Simulation summary

Formula; Symmetry; Case; Method; Remark; Result; expt.
monoclinic ordered Mg0.5Zn0.5Br2; P2/m, monoclinic; 2D sheet, 1 layer; PBE+D3; -; directionally averaged hole effective mass (harmonic mean) 0.819 m_0; -
tetragonal Mo2NbVO10; P4mm, tetragonal; neutral O vacancy (Vac_O) (next to 1 V), 28-atom cell, from the pure elements; DFT-PBE; -; energy of formation 2.99 eV; -
monoclinic NbAlO4; C2/m, monoclinic; (100) slab, 5.8 Å film; HSE06@PBE; -; calculated minimum vertical band gap 5.841 eV; -
tetragonal Rh2YGe2; I4/mmm, tetragonal; (100) slab, 8.2 Å film; r2SCAN+rVV10; -; density of states within about 0.2 eV of the Fermi energy 0.535 states/eV per atom; -
orthorhombic TaLaO4; Cmc2_1, orthorhombic; neutral H interstitial defect (H_i), 24-atom cell, from the pure elements; DFT-r2SCAN; doubtful: it includes the strain energy of another functional's geometry; energy of formation 1.62 eV; -
CuAu-ordered In0.5Ga0.5P; -; -; WC; -; "calculated largest E_g near the Fermi energy 0.687 eV; calculated energy separation between the highest filled and lowest empty states 0.687 eV"; In0.5Ga0.5P (alloy, F-43m): band gap 1.9 eV (295 K)
rhombohedral ordered In0.5Al1.5O3; R3, rhombohedral; Zr atom occupying an Al lattice site (Zr_Al) (site 1 of 3), 1 in 12; DFT-PBEsol; -; "unit-cell edge length a 5.039 Å; lattice constant c 13.42 Å; average distance from the dopant site to its 6 nearest neighbors 2.078 Å; ΔV_atom/V_atom 3.904 %"; -
γ-P3N5; -; -; DFT-PBEsol; -; calculated bandgap energy 2.60 eV; P3N5 (amorphous): optical gap 5.1 eV (film, approximate value)